Within DFT (PBEsol), MoZr₂N (space group P6₃/mmc) is found to have a formation energy per atom of -0.74 eV per atom.
Within r²SCAN+rVV10, AgInTe2 (space group I-42d) (remark: doubtful: it includes the strain energy of another functional's geometry) is found to have a formation energy per atom of -0.33 eV per atom. When it is measured, the formation enthalpy is -115 kJ/mol (at 298 K, by electromotive force measurements).
Within BLYP, ZnPbS₂ (space group P4̄m2) is found to have a formation energy per atom of -0.64 eV per atom.
AlRu₃ (space group Pm3̄n) was studied in PET-OMAD-S (machine-learned potential), where its formation energy per atom equals 0.07 eV per atom.
Within r2SCAN meta-GGA, FeSi-type RuSi is found to have a formation energy per atom of -0.65 eV per atom. In experiments on RuSi (phase not stated), the formation enthalpy is -84.5 kJ/mol (298 K).
Within DFT (PBE), LuRu2Si2 (space group I4/mmm) (remark: doubtful: it includes the strain energy of another functional's geometry) is found to have a formation energy per atom of -0.84 eV per atom.
Within DFT (PBEsol), Al₃AsSb₂ (space group I4̄m2) is found to have a formation energy per atom of -0.20 eV per atom.
TaW2 (space group I4/mmm) was studied in DFT (PBEsol), where its formation energy per atom equals -0.11 eV per atom.
AlGa₂Zr (space group Fm3̄m) was studied in DFT (PBEsol), where its formation energy per atom equals -0.07 eV per atom.
A15 PtV₃ was studied in DFT-LDA, where its formation energy per atom equals -0.46 eV per atom.
LaLu3S4 (space group Pm-3m) was studied in DFT (PBE), where its formation energy per atom equals -1.88 eV per atom.
Within BLYP, CdTe is found to have a formation energy per atom of -0.48 eV per atom. As measured, CdTe (F-43m) has a formation enthalpy of -24.3 kcal/mol (sphalerite).
Within DFT (PBEsol), CuPdAuIn (space group P3m1) is found to have a formation energy per atom of -0.03 eV per atom.
Within DFT-LDA, Hf4C3N (space group Pm-3m) (remark: doubtful: it includes the strain energy of another functional's geometry) is found to have a formation energy per atom of -1.47 eV per atom.
Within r2SCAN meta-GGA, Ru₂LaP₂ (space group I4/mmm) (remark: doubtful: it includes the strain energy of another functional's geometry) is found to have a formation energy per atom of -1.15 eV per atom.
NbMoN2 (space group Pmm2) was studied in r2SCAN meta-GGA, where its formation energy per atom equals -0.88 eV per atom.
SnHfO₄ (space group I4₁/amd) was studied in DFT-LDA (remark: doubtful: it includes the strain energy of another functional's geometry), where its formation energy per atom equals -2.71 eV per atom.
Within rSCAN, PbBiAu₄ (space group F4̄3m) (remark: doubtful: it includes the strain energy of another functional's geometry) is found to have a formation energy per atom of -0.03 eV per atom.
Within DFT (PBEsol), VTa₂B₆ (space group R3̄m) is found to have a formation energy per atom of -0.72 eV per atom.
Within DFT-LDA, TaHfC₂ (space group P4/nmm) (remark: doubtful: it includes the strain energy of another functional's geometry) is found to have a formation energy per atom of -0.92 eV per atom.
Within WC, GaAuPdSb (space group P3m1) is found to have a formation energy per atom of -0.24 eV per atom.
Within DFT (PBE), Co₂RhTa (space group P4/mmm) (remark: doubtful: it includes the strain energy of another functional's geometry) is found to have a formation energy per atom of -0.33 eV per atom.
TiZrNb₂N₄ (space group P4mm) was studied in DFT (PBEsol), where its formation energy per atom equals -1.52 eV per atom.
Within BLYP, Nb₂CGa MAX phase is found to have a formation energy per atom of -0.54 eV per atom.
Within r2SCAN meta-GGA, Mo₂NP (space group P6̄m2) is found to have a formation energy per atom of -0.43 eV per atom.
TaGeSi (space group I4mm) was studied in DFT (PBEsol), where its formation energy per atom equals -0.37 eV per atom.
IrRu (space group P3̄m1) was studied in DFT (PBE) (remark: doubtful: it includes the strain energy of another functional's geometry), where its formation energy per atom equals -0.01 eV per atom.
Ag₃CuBr₄ (space group Pm3̄m) was studied in DFT (PBEsol), where its formation energy per atom equals -0.30 eV per atom.
GaYN₂ (space group I4̄2d) was studied in vdW-DF-C09 (remark: doubtful: it includes the strain energy of another functional's geometry), where its formation energy per atom equals -1.25 eV per atom.
TaSiN₂ (space group P3m1) was studied in DFT (PBEsol), where its formation energy per atom equals -0.83 eV per atom.
Within DFT (PBEsol), TiTaNb2 (space group P4mm) is found to have a formation energy per atom of 0.03 eV per atom.
CdPb₂STe₂ (space group P3̄m1) was studied in r2SCAN meta-GGA, where its formation energy per atom equals -0.53 eV per atom.